First-principles data

With PBEsol, we obtain for CsFe₂SiAs in I4mm ((001) biaxial strain, ε = +1.5%) an atomic volume of 21.1 A^3/atom. With PBEsol, we obtain for Pt₂AgZn intermetallic in Pmmm ((100) biaxial strain, ε = -1%) an atomic volume of 14.8 A^3/atom. Calculations on ordered PdTeSe₀.₅S₀.₅ in Pm with r2SCAN yield an atomic volume of 21.7 A^3/atom. With revPBE, we obtain for TiNb₃O₈ (titanium niobium oxide) in Immm (under an applied pressure of 4 GPa) an atomic volume of 11.6 A^3/atom. Calculations on In4PAs2Sb in R3m with GFN1-xTB (tight binding) yield an atomic volume of 29.1 A^3/atom. With r2SCAN, we obtain for LaYO₃ (lanthanum yttrium oxide) in C2/m ((001) biaxial strain, ε = -3%) an atomic volume of 14.4 A^3/atom. With PBEsol, we obtain for anti-NiAs-type NbN (uniaxially strained by +1.6% along [11̄00]) an atomic volume of 10.7 A^3/atom. In experiments on unstrained NbN (P63/mmc), the volume is 10.55 Å³/atom (diffraction). Calculations on cubic CsPbBr₃ with r²SCAN+D3(BJ) yield an atomic volume of 41.0 A^3/atom. Experiment gives CsPbBr3 (Pm-3m) a volume of 40.45 Å³/atom (diffraction). Calculations on Mo3WS8 in Imm2 with PBE+D3(BJ) yield an atomic volume of 17.3 A^3/atom. Calculations on LiNbS₃ (lithium niobium sulfide) in R3̄ (uniaxially strained by +0.75% along [11̄00]) with PET-OMat-S (machine-learned potential) yield an atomic volume of 20.1 A^3/atom. With LDA, we obtain for BaFCl in P4/nmm an atomic volume of 21.7 A^3/atom. Measurements on BaFCl (P4/nmm) find a volume of 23.25 Å³/atom (diffraction). With r²SCAN+rVV10, we obtain for rutile CoF₂ ((001) biaxial strain, ε = +0.8%) an atomic volume of 11.5 A^3/atom. As measured, unstrained CoF2 (P42/mnm) has a volume of 11.68 Å³/atom (293 K, diffraction).